Calculated properties

[r²SCAN] Zr3N4 (space group Cmmm): volume per atom = 14 Å3/atom [observed: Zr3N4 (I-43d): volume 10.94 Å³/atom (diffraction)]
[r²SCAN] Na₂ZnTiS₄ (space group I4̄): volume per atom = 24 Å3/atom